First-principles data

compound	space group	system	functional	result	experimental value
SnGeSSe	P2₁/m	-1.5% (001) biaxial strain	HSE06@PBE	calculated electronic band gap 0.68 eV	-
GaFe₃	Fm3̄m	at the lattice parameters of Fe₃Si	PBEsol	DOS near EF (about ±0.2 eV) 0.850 states/eV per atom; average Fermi velocity 2.339 10⁵ m/s; spin polarization near the Fermi level -14.72 %; largest local magnetic moment (spin contribution) 2.260 μB	unstrained GaFe3 (Fm-3m): ordered moment 2.5 μB (for Fe)
PbAgCoFe	F4̄3m	at 3 GPa	EAM (force field)	cell volume per atom 16.7 Å³/atom	-
TiSnS₂Se₂	P3m1	+1% (0001) biaxial strain	r2SCAN+rVV10	cell volume per atom 23.1 Å³/atom	-